According to PBEsol, Co3RuSi8 (space group Pmmm, orthorhombic) has a mass density of 5.322 g/cm³, an average nearest-neighbor distance of 2.313 Å, an a of 3.773 Å, a b-axis length of 5.523 Å, a length of lattice vector c of 7.526 Å and an avg. NN distance at the Ru site (8 neighbors) of 2.423 Å. According to PBE, Sc2PbSnO6 (space group Pmn21, orthorhombic) has a mass density of 6.574 g/cm³, an average nearest-neighbor distance of 2.135 Å, an a of 8.016 Å, a b-axis length of 5.830 Å, a length of lattice vector c of 5.532 Å and an avg. NN distance at the Sn site (6 neighbors) of 2.157 Å. According to PBE, GaAl6P7 (space group R3m, rhombohedral) has a mass density of 2.550 g/cm³, an average nearest-neighbor distance of 2.383 Å, an a of 3.894 Å, a length of lattice vector c of 66.73 Å and an avg. NN distance at the P site (4 neighbors) of 2.384 Å. According to PBE, HfGeSiTe6 (space group P2, monoclinic) has a mass density of 3.922 g/cm³, an average nearest-neighbor distance of 2.603 Å, an a of 7.540 Å, a b-axis length of 8.498 Å, a length of lattice vector c of 7.800 Å and a conventional unit-cell parameter β of 117.7 degrees. At the r2SCAN level, Li2BiSbO4 (space group Pmma, orthorhombic) shows a mass density of 6.440 g/cm³, an average nearest-neighbor distance of 2.139 Å, an a of 4.401 Å, a b-axis length of 4.281 Å, a length of lattice vector c of 11.18 Å and an avg. NN distance at the O site (6 neighbors) of 2.323 Å. According to PBE, HfTiGe2 (space group Pmn21, orthorhombic) has a mass density of 8.866 g/cm³, an average nearest-neighbor distance of 2.644 Å, an a of 3.861 Å, a b-axis length of 6.847 Å, a length of lattice vector c of 5.265 Å and an avg. NN distance at the Ge site (9 neighbors) of 2.735 Å. According to PBEsol, CrP (space group P63/mmc) (started as NiAs type) has a mass density of 5.798 g/cm³, an average nearest-neighbor distance of 2.299 Å, an a of 3.037 Å, a length of lattice vector c of 5.951 Å and a minimum Cr–neighbor distance d_min of 2.299 Å. In the lab, CrP (Pnma) shows a density of 5.5 g/cm³ (single crystal, 300 K, electrolytic crystals, specific gravity). According to PBEsol, AlInP2 (space group P3m1) has a mass density of 4.002 g/cm³, an average nearest-neighbor distance of 2.433 Å, an a of 3.889 Å, a length of lattice vector c of 19.36 Å and a mean first-shell distance at the P site of 2.515 Å. At the PBEsol level, VO2 (space group P21/c, monoclinic) shows a mass density of 5.099 g/cm³, an average nearest-neighbor distance of 1.919 Å, an a of 4.719 Å, a b-axis length of 4.769 Å, a length of lattice vector c of 4.899 Å and a conventional unit-cell parameter β of 101.5 degrees. Experiment gives it a density of 4.65 g/cm³ (specific gravity) and a = 5.753, b = 4.526, c = 5.383 Å (monoclinic M (insulating), powder XRD, on the paper's own axes). According to r2SCAN, GaSb4As5 (space group Cm, monoclinic) has a mass density of 4.762 g/cm³, an average nearest-neighbor distance of 2.526 Å, an a of 15.52 Å, a b-axis length of 3.887 Å, a length of lattice vector c of 11.22 Å and a conventional unit-cell parameter β of 106.3 degrees. At the rev-vdW-DF2 level, ScBN2 (space group Amm2, orthorhombic) shows a mass density of 3.583 g/cm³, an average nearest-neighbor distance of 1.608 Å, an a of 2.878 Å, a b-axis length of 4.702 Å, a length of lattice vector c of 5.740 Å and an avg. NN distance at the Sc site (3 neighbors) of 2.089 Å. According to PBE, HfSi7C8 (space group P3m1, trigonal) has a mass density of 4.361 g/cm³, an average nearest-neighbor distance of 1.920 Å, an a of 3.148 Å, a length of lattice vector c of 20.91 Å and an avg. NN distance at the Hf site (4 neighbors) of 2.117 Å. At the PBEsol level, InGa2AlAs4 (space group Cm, monoclinic) shows a mass density of 5.010 g/cm³, an average nearest-neighbor distance of 2.474 Å, an a of 15.15 Å, a b-axis length of 4.068 Å, a length of lattice vector c of 7.058 Å and a conventional unit-cell parameter β of 117.7 degrees. At the PBE+D3(BJ) level, TiSn4S9Se (space group P3m1, trigonal) shows a mass density of 4.482 g/cm³, an average nearest-neighbor distance of 2.556 Å, an a of 3.627 Å, a length of lattice vector c of 28.96 Å and an avg. NN distance at the Ti site (6 neighbors) of 2.523 Å. At the PBEsol level, MgAg6P4 (space group P-6m2) shows a mass density of 7.144 g/cm³, an average nearest-neighbor distance of 2.625 Å, an a of 8.359 Å, a length of lattice vector c of 3.056 Å and a mean first-shell distance at the Ag site of 2.675 Å. According to PBEsol, Sn3Zr3N8 (space group Imm2, orthorhombic) has a mass density of 6.567 g/cm³, an average nearest-neighbor distance of 2.114 Å, an a of 6.387 Å, a b-axis length of 6.438 Å, a length of lattice vector c of 9.124 Å and a mean first-shell distance at the Zr site of 2.172 Å. At the PBE level, GdY (space group R-3m, rhombohedral) (remark: not the ground state) shows a mass density of 6.302 g/cm³, an average nearest-neighbor distance of 3.579 Å, an a of 3.580 Å, a length of lattice vector c of 17.54 Å and an avg. NN distance at the Gd site (12 neighbors) of 3.579 Å. At the PBE level, Ag6ZnMg (space group P4/mmm) shows a mass density of 8.739 g/cm³, an average nearest-neighbor distance of 2.890 Å, an a of 4.154 Å, a length of lattice vector c of 8.116 Å and an avg. NN distance at the Mg site (12 neighbors) of 2.933 Å. At the PBEsol level, PbTi2SnSe6 (space group P4/mmm) shows a mass density of 6.233 g/cm³, an average nearest-neighbor distance of 2.660 Å, an a of 4.901 Å, a length of lattice vector c of 9.930 Å and an avg. NN distance at the Se site (2 neighbors) of 2.461 Å. According to PBEsol, ZrNbSi2 (space group Immm, orthorhombic) has a mass density of 6.044 g/cm³, an average nearest-neighbor distance of 2.635 Å, an a of 3.701 Å, a b-axis length of 4.719 Å, a length of lattice vector c of 7.561 Å and an avg. NN distance at the Zr site (12 neighbors) of 2.890 Å. According to PBEsol, Nb5Mo3 (space group R32, rhombohedral) has a mass density of 9.170 g/cm³, an average nearest-neighbor distance of 2.632 Å, an a of 7.357 Å, a length of lattice vector c of 8.719 Å and a mean first-shell distance at the Nb site of 2.950 Å. At the PBE level, ZrVN2 (space group Pmm2, orthorhombic) shows a mass density of 6.669 g/cm³, an average nearest-neighbor distance of 2.163 Å, an a of 2.800 Å, a b-axis length of 2.968 Å, a length of lattice vector c of 5.099 Å and an avg. NN distance at the Zr site (6 neighbors) of 2.259 Å. At the PBEsol level, InGa3Sb2P6 (space group P-4m2, tetragonal) shows a mass density of 4.360 g/cm³, an average nearest-neighbor distance of 2.439 Å, an a of 3.946 Å, a length of lattice vector c of 18.43 Å and an avg. NN distance at the Sb site (4 neighbors) of 2.704 Å. According to PBEsol, InB3P4 (space group P-43m, cubic) has a mass density of 3.855 g/cm³, an average nearest-neighbor distance of 2.088 Å, an a of 4.888 Å and an avg. NN distance at the P site (3 neighbors) of 2.052 Å. According to PBEsol, Ge2HfTiO6 (space group Fm-3m, cubic) has a mass density of 6.277 g/cm³, an average nearest-neighbor distance of 2.107 Å, an a of 7.909 Å and an avg. NN distance at the Ge site (12 neighbors) of 2.797 Å. According to PBE, BeMgO2 (space group P3m1, trigonal) has a mass density of 2.811 g/cm³, an average nearest-neighbor distance of 1.729 Å, an a of 3.031 Å, a length of lattice vector c of 4.851 Å and an avg. NN distance at the Mg site (4 neighbors) of 1.922 Å. According to LDA, zinc-blende TaN has a mass density of 12.69 g/cm³, an a of 4.673 Å and an avg. NN distance at the Ta site (4 neighbors) of 2.023 Å. When TaN (phase not stated) is measured, the density is 13.7 g/cm³ (bulk). At the PBE+D3(BJ) level, SrSnO2 (space group P4mm, tetragonal) shows a mass density of 5.881 g/cm³, an average nearest-neighbor distance of 2.288 Å, an a of 4.196 Å, a length of lattice vector c of 3.823 Å and an avg. NN distance at the Sr site (4 neighbors) of 2.499 Å. At the PBEsol level, MnCo2Ge (space group Fm-3m, cubic) shows a mass density of 9.024 g/cm³, an average nearest-neighbor distance of 2.448 Å, an a of 5.653 Å and an avg. NN distance at the Ge site (8 neighbors) of 2.448 Å. Experimentally, MnCo2Ge (Fm-3m) has a = 5.743 Å (L2_1 full Heusler). According to PBE, wolframite-type ScTaO4 has a mass density of 6.734 g/cm³, an average nearest-neighbor distance of 1.965 Å, an a of 4.833 Å, a b-axis length of 5.749 Å, a length of lattice vector c of 5.147 Å and a conventional unit-cell parameter β of 91.36 degrees. According to PBE, GaAl3P2N6 (space group P3m1, trigonal) has a mass density of 3.635 g/cm³, an average nearest-neighbor distance of 1.883 Å, an a of 3.296 Å, a length of lattice vector c of 14.40 Å and a mean first-shell distance at the P site of 1.747 Å. At the PBE level, CdV2O6 (space group C2/m) shows a mass density of 3.802 g/cm³, an average nearest-neighbor distance of 1.782 Å, an a of 10.52 Å, a b-axis length of 3.611 Å, a length of lattice vector c of 7.248 Å and a conventional unit-cell parameter β of 100.2 degrees.